With PBE0, Reuss's bound, as under hydrostatic pressure, we obtain for otavite (cadmium carbonate) a K_0 of 95 GPa. As measured, CdCO3 (R-3c) has a bulk modulus of 97 GPa.

With vdW-DF2, we obtain for C15 ScIr2 (space group Fd-3m) a formation energy per atom of -0.80 eV atom⁻¹. As measured, it has a formation enthalpy of -198.9 kJ/mol (powder, direct synthesis calorimetry).

With MS2, we obtain for cubic vanadium monoxide a longitudinal acoustic velocity (v_L) of 7.39 km s⁻¹, a transverse sound velocity of 4.08 km s⁻¹ and a T_D of 601 K. Measurements on it find a Debye temperature of 614 K.

With rev-vdW-DF2, we obtain for rock-salt silver monofluoride (space group Fm-3m) (remark: without LO-TO splitting) an ω_max(Γ) of 182 1/cm. Experimentally, it has a zone-centre TO phonon of 176 cm⁻¹ (low temperature).

With PBE0, we obtain for B2 YMg (space group Pm-3m) a K_0 of 45 GPa. When YMg (Pm-3m) is measured, the bulk modulus is 42 GPa (Voigt average from measured stiffnesses).

Calculations on spinel CdIn2O4 (space group Fd-3m) (on the r2SCAN structure) with HSE06 with spin-orbit coupling yield a calculated direct band gap of 2.60 eV.

Calculations on body-centered cubic molybdenum with B3LYP yield a lattice parameter a of 3.174 Å. Experimentally, Mo (Im-3m) has a = 3.146 Å (bcc, 298 K).

Calculations on α-lithium iridate with rVV10 (remark: the same as without the splitting, since it is a metal in rVV10) yield a top Γ-point phonon frequency ν_max with the long-range dipole-dipole (LO-TO) correction of 575 1/cm.

Calculations on L12 YPd3 (space group Pm-3m) with DFT-PBE yield a cell volume per atom of 17.6 Å^3/atom. In the lab, it shows a volume of 16.74 Å³/atom (diffraction).

With SCAN, we obtain for BaCu2GeS4 (space group P3121) a cell volume per atom of 21.6 Å^3/atom. As measured, BaCu2GeS4 (P31) has a volume of 21.65 Å³/atom (diffraction).

Calculations on tellurium tetrachloride (space group C2/c) with DFT (LDA) yield a cell volume per atom of 26.9 Å^3/atom. In experiments on it, the volume is 30.23 Å³/atom (diffraction).

With DFT-PBE, we obtain for potassium tetracyanocadmate (space group Fd-3m) a lattice parameter a of 13.045 Å. Experimentally, it has a = 12.84 Å (spinel).

Calculations on alpha-chromic oxide with r2SCAN0 yield a formation energy per atom of -2.61 eV atom⁻¹. When Cr2O3 (R-3c) is measured, the formation enthalpy is -1140 kJ/mol.

With HSE06, corrected for spin-orbit coupling, we obtain for BiCu3O2(SeO3)2Cl (space group Pmmn) a calculated band gap of 3.15 eV.

Calculations on Y-124 (Y124) with PBEsol, Reuss's bound at 300 K, on the crystal relaxed again in that yield a K_0 of 107 GPa. Experimentally, it has a bulk modulus of 120 GPa (adiabatic).

Calculations on Sc2Al (space group P63/mmc) with rev-vdW-DF2 yield a cell volume per atom of 20.9 Å^3/atom.

With DFT-r2SCAN, we obtain for rubidium iron molybdate (space group P-3m1) a formation energy per atom of -2.08 eV atom⁻¹.

Calculations on Pd2HfIn (space group Fm-3m) with RPBE yield a net spin moment of 0.00 Bohr magnetons per atom.

With TASK, we obtain for ZrGeTe4 (space group Cmc21) (on the r2SCAN+rVV10 structure) a calculated band gap of 0.80 eV. In the lab, it shows an optical gap of 0.5 eV (roughly, an indirect gap, at room temperature, from a Tauc plot, on bulk flakes).

With r2SCANh, we obtain for Sr2Bi2O5 (space group Pnma) a cell volume per atom of 18.9 Å^3/atom.

With revPBE+D3, we obtain for Cd4As2Br3 (space group Pa-3) a cell volume per atom of 27.4 Å^3/atom. Experiment gives it a volume of 27.95 Å³/atom (150 K, diffraction).

Calculations on CaCuP2O7 (space group P21/c) with revPBE yield a cell volume per atom of 12.8 Å^3/atom. In the lab, it shows a volume of 11.77 Å³/atom (diffraction).

Calculations on hcp dysprosium with SCAN yield a cell volume per atom of 31.0 Å^3/atom. When it is measured, the volume is 31.52 Å³/atom (diffraction).

Calculations on spinel CdSc2S4 with BEEF-vdW yield a calculated direct band gap of 1.12 eV. Experimentally, CdSc2S4 (Fd-3m) has a band gap of 2.3 eV (spinel).

Calculations on corundum-type Co4Nb2O9 with r2SCAN+rVV10 yield a formation energy per atom of -1.99 eV atom⁻¹.

Calculations on Er (space group P63/mmc) with rev-vdW-DF2 (remark: 4f moments left out) yield an Er spin moment of 0.00 μB. In the lab, it shows an ordered moment of 9 μB (hcp, for Er, neutron diffraction).

Calculations on Th7Rh3 (space group P63mc) with DFT-PBEsol yield a formation energy per atom of -0.54 eV atom⁻¹. Measurements on Th7Rh3 (P63mc) find a formation enthalpy of -757.3 kJ/mol (hexagonal, 298 K).

With DFT-r2SCAN, we obtain for bcc iron a longitudinal acoustic velocity (v_L) of 5.81 km s⁻¹, a transverse sound velocity of 2.91 km s⁻¹ and a T_D of 420 K. As measured, it has a longitudinal speed of sound of 5957 m/s, or 5.957 km/s (293 K), a transverse speed of sound of 3.26 km/s and a Debye temperature of 453 K (calorimetric, heat capacity Debye fit).

With CAM-B3LYP, we obtain for Y-cesium tin triiodide (on the r2SCAN+rVV10 structure) a calculated band gap of 5.20 eV.

Calculations on Ba3GeS5 (space group Pnma) with vdW-DF-cx yield a lattice parameter a of 11.872 Å, a lattice parameter b of 9.531 Å and a length of lattice vector c of 8.518 Å. When it is measured, a = 12.053, b = 9.55, c = 8.598 Å (296 K, diffraction, on the paper's own axes).

With HSE06+D3, we obtain for double perovskite Ba2YbTaO6 a formation energy per atom of -3.34 eV atom⁻¹.

Calculations on scheelite-type lead(II) molybdate with DFT-HSE06 yield an ε(0) of 42.5. In the lab, it shows a static permittivity of 40.6 (along c, 297.5 K, dielectric measurement at 1.59 kHz).